First-principles data

crystal  space group  case  experimental value  theory  remark  result
tetragonal Ta6W5SnSb  P4mm  -  -  DFT (PBEsol)  -  bulk modulus 174 GPa
tetragonal Hg5Zn3S8  I-4m2  -  -  DFT (r2SCAN)  -  density 6.46 g/cm³; energy above competing phases 41 meV/atom; cohesive energy 2.38 eV/atom
In4Nb7Mo5O24  Amm2  -  -  DFT (r2SCAN)  -  density 5.44 g/cm³; energy above competing phases 126 meV/atom; cohesive energy 5.95 eV/atom; states at Fermi level 0.11 per eV per atom
tetragonal Sr4Bi2Te(211)  I-42d  -  -  DFT (r2SCAN)  perhaps lowered by a distortion  surface energy 0.58 J/m²
tetragonal Ti7AgGa2(100)  P4/mmm  -  -  DFT (PBEsol)  -  surface energy 2.01 J/m²
trigonal Na3Ga4Nb3N10  P3m1  -  -  DFT (r2SCAN)  -  volume 11.7 Å³ per atom
monoclinic Rb2Zn3Sn2S8  C2  -  -  hybrid DFT (HSE06)  -  computed band gap 2.58 eV
trigonal TlCu3S2(0001)  P-3m1  -  -  r2SCAN+rVV10  -  ionization potential 4.57 eV
tetragonal LaOF  P4/nmm  -  -  an estimate of Ce³⁺'s light (PBEsol ΔSCF and a learned potential's force constants)  -  estimated Stokes shift of Ce³⁺ 0.17 eV; estimated width of each of Ce³⁺'s two emission bands at 300 K 174 meV
Ho3Ni6Ge2  Im-3m  interstitial C  -  DFT (r2SCAN)  4f moments left out  binding energy of one added C atom 0.43 eV; volume that one added C atom takes up -0.5 Å³; change of the cell's net moment with one C atom added 0.00 μB
tetragonal CuIn2Sn2  P4bm  -  -  DFT (r2SCAN)  -  density 7.50 g/cm³; energy above competing phases 83 meV/atom; cohesive energy 3.01 eV/atom; states at Fermi level 0.46 per eV per atom
monoclinic FeRh6B3  Cm  -  -  DFT (r2SCAN)  -  volume 11.4 Å³ per atom
monoclinic PbS  P2_1/c  -  PbS (rocksalt, Fm-3m): smallest direct gap = 0.41 eV (300 K, direct)  hybrid DFT (HSE06)  -  computed least direct gap 1.75 eV
monoclinic ZrAsP(111)  C2/m  -  -  DFT (r2SCAN)  -  work function 4.51 eV
rhombohedral LiZn2PSe  R3m  start: r²SCAN  -  GW (G0W0@r2SCAN)  -  computed band gap 2.38 eV
monoclinic Y2HfSnW2O12  P2  -  -  DFT (r2SCAN)  -  net moment 0.00 μB per atom